Simulation summary

Experiment gives GaS (3-layer polytype, R-3m) a band gap of 2.55 eV (film, room-temperature photoluminescence). With GW (G0W0@HSE06), we obtain for GaS (R-3m) (-1.5% uniaxial strain along [0001]) a calculated band gap of 2.64 eV.